| compound | symmetry | functional | volume [Å³/atom] | expt. |
|---|---|---|---|---|
| rhombohedral Ra<sub>3</sub>Sn<sub>2</sub>Te<sub>6</sub> (radium tin telluride) | R-3c | HSE | 45.0 | - |
| trigonal AlAsO<sub>4</sub> | P3<sub>1</sub>21 | r2SCAN+rVV10 | 13.3 | volume 13.61 Å³/atom (173 K, diffraction) |
| orthorhombic CaCoC<sub>2</sub> (calcium cobalt carbide) | Amm2 | r²SCAN | 12.6 | - |
| tetragonal KCoO<sub>2</sub> (potassium cobalt oxide) | P4/nmm | r²SCAN | 14.2 | volume 14.36 Å³/atom (diffraction) |
| α-Pt<sub>12</sub>Si<sub>5</sub> | - | r²SCAN | 14.8 | - |
| tetragonal ThSiTe | I4/mmm | r2SCAN+rVV10 | 26.6 | - |
| rhombohedral Sr<sub>2</sub>N (strontium nitride) | R-3m | r²SCAN | 29.8 | - |
| Ir | C2/m | r²SCAN | 14.6 | Ir (Fm-3m): volume 14.15 Å³/atom (diffraction) |
| Hf3Si4Se | I-4m2 | r²SCAN | 17.1 | - |
| hexagonal MnNb<sub>3</sub>O<sub>6</sub> (manganese niobium oxide) | P6<sub>3</sub>22 | r²SCAN | 12.2 | MnNb3O6 (Immm): volume 11.77 Å³/atom (298 K, diffraction) |
| cubic FeCo<sub>3</sub>Si<sub>8</sub> (iron cobalt silicide) | Pm-3m | r²SCAN | 12.6 | - |
| orthorhombic Cu(N<sub>2</sub>)(AsF<sub>6</sub>) | Pna2<sub>1</sub> | r2SCAN+rVV10 | 13.7 | - |
| monoclinic Pb<sub>2</sub>UO<sub>5</sub> (lead uranium oxide) | P2/c | HSE06+D3 | 16.7 | - |
| Hf4Ti11WO32 | P1 | HSE | 10.7 | - |
| trigonal HoIr<sub>2</sub>P<sub>2</sub> (holmium iridium phosphide) | P-3m1 | r²SCAN | 17.0 | - |
| monoclinic Be<sub>9</sub>C<sub>3</sub>N<sub>2</sub> | P2/m | r²SCAN | 6.8 | - |